Calculated properties

Sn₄As₃ (R3̄m) by PBE+D3 => unit-cell parameter a 4.093 angstrom, c-axis lattice parameter 35.957 angstrom; vs experimental value: a = 4.087, c = 36.045 Å (X-ray diffraction)
hexagonal FeGe (P6/mmm) by revPBE+D3 => unit-cell parameter a 4.905 angstrom, c-axis lattice parameter 3.990 angstrom; vs experimental value: a = 4.998, c = 4.051 Å (single crystal, 293 K, single-crystal X-ray diffraction)
antifluorite K2O (Fm-3m) by rev-vdW-DF2 => unit-cell parameter a 6.379 angstrom; vs experimental value: a = 6.436 Å (anti-fluorite, 298 K)
cubic lutetium oxide by r²SCAN0 => unit-cell parameter a 10.349 angstrom; vs experimental value: a = 10.37 Å (cubic)
LaSbS₂Br₂ (P2₁/c) by vdW-DF2 => unit-cell parameter a 8.997 angstrom, b lattice parameter 9.590 angstrom, c-axis lattice parameter 18.171 angstrom, lattice parameter β 104.08 degrees
PtTe (R3̄m) by revTPSS => unit-cell parameter a 3.976 angstrom, c-axis lattice parameter 19.995 angstrom; vs experimental value: a = 3.958, c = 19.819 Å (295 K, powder X-ray diffraction)
BaCuSeF (P4/nmm) by PBE+D3 => unit-cell parameter a 4.195 angstrom, c-axis lattice parameter 9.092 angstrom; vs experimental value: a = 4.239, c = 9.122 Å
lithium metagermanate (Cmc2₁) by vdW-DF3-opt2 => unit-cell parameter a 9.605 angstrom, b lattice parameter 5.461 angstrom, c-axis lattice parameter 4.882 angstrom; vs experimental value: a = 9.634, b = 5.481, c = 4.843 Å (diffraction, on the paper's own axes)
eulytite (bismuth orthosilicate) by vdW-DF2 => unit-cell parameter a 10.577 angstrom; vs experimental value: a = 10.278 Å (diffraction)
Heusler Pd2TiSn (Fm-3m) by GGA-PBEsol => unit-cell parameter a 6.378 angstrom; vs experimental value: a = 6.335 Å (cubic MnCu2Al-type full Heusler, 300 K, powder XRD)
KZn4(BO3)3 (P2/c) by revTPSS => unit-cell parameter a 7.005 angstrom, b lattice parameter 5.029 angstrom, c-axis lattice parameter 12.652 angstrom, lattice parameter β 93.77 degrees
antimony tetroxide (Pna2₁) by GGA-PBE => unit-cell parameter a 5.571 angstrom, b lattice parameter 4.912 angstrom, c-axis lattice parameter 11.979 angstrom; vs experimental value: a = 5.456, b = 4.814, c = 11.787 Å (diffraction, on the paper's own axes)
Nb3Au (Pm-3n) by PBE+D3 => unit-cell parameter a 5.174 angstrom; vs experimental value: a = 5.198 Å (diffraction)
A15 Ti₃Ir (Pm3̄n) by optB88-vdW => unit-cell parameter a 4.998 angstrom; vs experimental value: a = 5.012 Å (experimental value quoted from ICSD 641115)
tetragonal gadolinium dicarbide by AM05 => unit-cell parameter a 3.676 angstrom, c-axis lattice parameter 6.214 angstrom; vs experimental value: a = 3.718, c = 6.275 Å (diffraction)
lanthanum dititanate (P2₁) by r2SCAN meta-GGA => unit-cell parameter a 7.798 angstrom, b lattice parameter 5.577 angstrom, c-axis lattice parameter 13.094 angstrom, lattice parameter β 98.59 degrees; vs experimental value: a = 7.809, b = 5.546, c = 13.014 Å (powder diffraction, on the paper's own axes)